Task: estimate the DFT (PBE) result for K2MgH2F2(001) surface (space group No. 139) (19.9 Å thick) (remark: doubtful: it includes the strain energy of another functional's geometry).
Answer: E_surf 0.1 J/m^2

Q: What does PET-OMAD-S (machine-learned potential) give for the (100) surface of orthorhombic PtSi (space group Pnma) (5.7 Å film)?
A: The E_surf is 1.6 J/m^2.

Task: estimate the PBEsol+D3(BJ) result for InGa2N3 (space group Cm).
Answer: formation energy from the elements -0.6 eV per atom

Q: What does DFT-LDA give for ScNbO4 (space group Cmc21)?
A: The calculated band gap is 2.9 eV.
In the lab, ScNbO4 (P2/c) shows an optical gap of 4.8 eV (from a fit with excitons, not a Tauc plot, at room temperature, by diffuse reflectance, on a powder).

Task: estimate the DFT-LDA result for the (110) surface of GaAs (gallium arsenide) (6.0 Å thick).
Answer: ionisation energy 5.1 eV
Experimentally, it has an ionisation energy of 5.56 eV ((110) face).

Task: estimate the r2SCAN meta-GGA result for Y2Sc2In3N7 (space group No. 44).
Answer: static relative permittivity 74

Task: estimate the DFT (PBEsol) result for NaBiSSe (space group No. 160).
Answer: unit cell dimension a 4.089 Å, unit-cell edge length c 20.63 Å, mass per unit volume 5.722 g/cm^3, avg. NN distance rNN 2.874 Å and shortest interatomic distance 2.840 Å

Task: estimate the DFT (PBE) result for Cd-site In in CdZnAl4O8 (space group No. 216) (1-in-4 replacement) (remark: doubtful).
Answer: total magnetization of the cell 0.405 μ_B and maximum atom-resolved spin moment 0.046 μ_B